First-principles data

r2SCANh gives triclinic Sn7Be8GeAs12P4 (#1) a volume of 21.2 Å³ per atom.

hybrid DFT (HSE06) predicts that orthorhombic CaSrSi (#62) has a volume of 30.4 Å³ per atom. In the lab, it shows a volume of 30.63 Å³/atom (diffraction).

DFT (r2SCAN) predicts that hexagonal GaAuHf (#187) has a volume of 18.1 Å³ per atom.

r2SCAN+rVV10 gives triclinic WBi23Te24Se24 (#1) a volume of 31.6 Å³ per atom.

DFT (r2SCAN) gives TlCu3Se3 (R-3) a volume of 22.5 Å³ per atom.

DFT (r2SCAN) gives triclinic Bi8Sb7PO32 (#2) a volume of 12.8 Å³ per atom.

DFT (r2SCAN) gives stannite MnCu2GeSe4 a volume of 22.3 Å³ per atom.

r2SCAN+rVV10 gives monoclinic BiSnPt2Ba (#11) a volume of 24.9 Å³ per atom.

r2SCAN+rVV10 predicts that orthorhombic Pd4Lu3Si4 (#71) (nonmagnetic calculation) has a volume of 16.9 Å³ per atom.

vdW-DF-cx predicts that rhombohedral BiGeTe3 (#148) has a volume of 32.6 Å³ per atom.

rev-vdW-DF2 predicts that tetragonal Cu2BaO2 (#141) has a volume of 16.5 Å³ per atom. In the lab, it shows a volume of 16.48 Å³/atom (diffraction).

DFT (r2SCAN) gives β-LaSc3(BO3)4 (R32) a volume of 11.1 Å³ per atom. When LaSc3(BO3)4 (Cc) is measured, the volume is 11.10 Å³/atom (diffraction).

DFT (r2SCAN) gives orthorhombic FeSi2 (nonmagnetic calculation) a volume of 12.2 Å³ per atom. As measured, FeSi2 (Cmce) has a volume of 12.54 Å³/atom (diffraction).

r2SCAN+rVV10 predicts that triclinic (H3O)MgZr2(HSO4)(SO4)5·3H2O (#1) has a volume of 11.1 Å³ per atom.

r2SCAN+D4 gives monoclinic TaHfSe4 (#12) a volume of 23.9 Å³ per atom.

hybrid DFT (HSE06) predicts that BaAgP (P63/mmc) has a volume of 26.2 Å³ per atom. In experiments on it, the volume is 25.76 Å³/atom (diffraction).

r2SCAN+rVV10 predicts that epsilon-V4Ag2O11 (#12) has a volume of 11.7 Å³ per atom. Experimentally, it has a volume of 12.13 Å³/atom (diffraction).

r2SCAN+rVV10 gives rhombohedral In2YSe4 (#166) a volume of 29.2 Å³ per atom.

hybrid DFT (HSE06) gives GdMn3V4O12 (Im-3) a volume of 10.2 Å³ per atom.

HSEsol gives monoclinic Cd7HgAg16Si8S32 (#8) a volume of 21.6 Å³ per atom.

DFT (r2SCAN) predicts that monoclinic TbSeO3F (#11) has a volume of 16.9 Å³ per atom.

r2SCAN+rVV10 gives monoclinic Mo2MnS4 (#12) a volume of 16.9 Å³ per atom.

r2SCAN+rVV10 predicts that cubic SnC2O6 (#205) has a volume of 11.7 Å³ per atom.

DFT (r2SCAN) predicts that tetragonal WSn7Zn8Cu16S32 (#82) has a volume of 19.7 Å³ per atom.

DFT (r2SCAN) predicts that rhombohedral Bi3LuO6 (#148) has a volume of 16.8 Å³ per atom.

r2SCAN+rVV10 predicts that cubic V4AlTe8 (#216) has a volume of 26.3 Å³ per atom.

r2SCAN+rVV10 gives orthorhombic CoPr2N3 (#71) a volume of 14.2 Å³ per atom.

DFT (r2SCAN) predicts that Pd5Al3 (I4/mmm) has a volume of 14.3 Å³ per atom.

r2SCAN+rVV10 gives C2SO4F4 (P21/c) a volume of 12.8 Å³ per atom. Experiment gives it a volume of 13.80 Å³/atom (150 K, diffraction).

DFT (r2SCAN) predicts that eta-Ni2Nb3Si has a volume of 14.4 Å³ per atom.

DFT (r2SCAN) gives tetragonal Co2O5As (#141) a volume of 11.6 Å³ per atom.

DFT (r2SCAN) gives cubic Ca4LiB3N6 (#229) a volume of 12.7 Å³ per atom. Experimentally, Ca4LiB3N6 (Im-3m) has a volume of 12.86 Å³/atom (diffraction).